{"compound": "Ta2SiS", "space_group": "Amm2", "method": "PBE", "cell volume per atom [A^3/atom]": 17}
{"compound": "Nb3Mo5N8", "space_group": "Cm", "system": "under uniaxial strain of -0.8% in the [100] direction", "method": "PET-MAD-S 1.6 (machine-learned potential)", "cell volume per atom [A^3/atom]": 10}
{"compound": "NaInO2", "space_group": "R-3m", "system": "+1.6% biaxial strain in the (0001) plane", "method": "revPBE+D3", "cell volume per atom [A^3/atom]": 13}
{"compound": "HfO2", "space_group": "I4/m", "method": "PBEsol", "cell volume per atom [A^3/atom]": 14, "experiment": "HfO2 (P21/c): volume 11.53 Å³/atom (diffraction)"}